AuCu3-type PuPb3: theory against experiment

Volume: calculated: r2SCAN 28.75 Å³/atom | lab: 27.79 Å³/atom (diffraction)
Density: calculated: r2SCAN 12.5 g/cm³ | lab: 12.86 g/cm³ (probably ordered AuCu3 type, X-ray)